In experiments on YbVO4 (I41/amd), the optical gap is 3.79 eV (at an unstated temperature, by optical absorption, on a single crystal). According to PBE0, zircon-type ytterbium orthovanadate has a theoretical band gap of 5.3 eV.
Experimentally, Li2Se (Fm-3m) has a formation enthalpy of -401.8 kJ/mol, or -1.388 eV/atom. At the revPBE level, antifluorite lithium selenide shows a formation energy of -1.2 eV per atom.
Measurements on GdPt2 (Fd-3m) find a volume of 18.54 Å³/atom (diffraction). At the r2SCAN level, GdPt<sub>2</sub> (Fd-3m) shows a volume of 19 Å³ per atom.
Experiment gives NdB6 (Pm-3m) a bulk modulus of 205 GPa (single crystal, 200 K, ultrasonic). At the PBE+D3 level, NdB<sub>6</sub> (neodymium hexaboride) (Pm-3m) shows a bulk modulus of 182 GPa.
In the lab, GeP (C2/m) shows a band gap of 0.9 eV. According to r2SCANh, monoclinic germanium phosphide (C2/m) (at the r2SCAN+rVV10 geometry) has a theoretical band gap of 1.2 eV.
When BaWO4 (I41/a) is measured, the static permittivity is 8.2 (ceramic, microwave). According to BLYP, scheelite-type barium tungstate (I4<sub>1</sub>/a) has a static dielectric constant of 10.
Experimentally, Cd3P2 (P42/nmc) has a band gap of 0.55 eV (bulk). According to PBE, α-cadmium phosphide (P4<sub>2</sub>/nmc) has a theoretical band gap of 0.0 eV.
In experiments on FeF2 (P42/mnm), the bulk modulus is 100 GPa. At the RPBE level, rutile iron(II) fluoride shows a bulk modulus of 81 GPa.
According to PBE0, cubic perovskite thallium manganese chloride (Pm-3m) has a volume of 26 Å³ per atom.
At the r2SCAN0 level, Fe<sub>2</sub>GeO<sub>4</sub> (iron orthogermanate) (Fd-3m) (remark: in its own antiferromagnetic order) shows a magnetic moment of 0.0 μB per atom.
According to r2SCAN, corrected for spin-orbit coupling, BSb (boron antimonide) (F-43m) has a formation energy of 0.3 eV per atom.
According to RPBE, K3SmGa3B12S12I (P6322) has a formation energy of -0.8 eV per atom.